Simulation summary

Compound & Space group & System & Functional & Result & experiment \\
\hline
FePt2Au & R-3m & - & HSE12s & calculated band gap 0.00 eV & - \\
antipolar orthorhombic ZrO2 & - & - & HISS & calculated min. direct gap 6.437 eV & ZrO2 (monoclinic, P21/c): smallest direct gap = 5.3 eV (electron energy loss spectroscopy) \\
GaCuMn & P-62m, hexagonal & - & mBEEF & calculated band gap 0.00 eV & - \\
Al2Ir6B & - & (111)-oriented film, roughly 9 angstroms thick, using the ordered phase's crystallographic axes, outermost aluminum atoms replaced by indium & DFT-LDA & work function φ 5.37 eV & - \\
C15 NbCr2 & Fd-3m & Na substituting for Cr, 1 in 16 & vdW-DF2 & density of states N(E) averaged over approximately E_F ± 0.4 eV 1.068 states/eV per atom & - \\
V2Mo2S7Te & P3m1, trigonal & neutral S-site vacancy (site 6 of 7), 36-atom host supercell, chemical potentials taken from the elemental phases & r2SCAN+D3(BJ) & formation energy E_f 1.63 eV & - \\
TlSe-type KInS2 & I4/mcm & (100) surface, 15.4 Å film & HSE06 hybrid DFT & mean nearest-neighbour distance 2.691 Å; vertical distance between the film's topmost and bottommost nuclei 14.40 Å; shortest interatomic contact 2.476 Å & - \\
PtOF2 & Pca21, orthorhombic & 2D sheet, 2-layer stack & r2SCAN+D3(BJ) & energy of cleavage 0.31 J/m² & - \\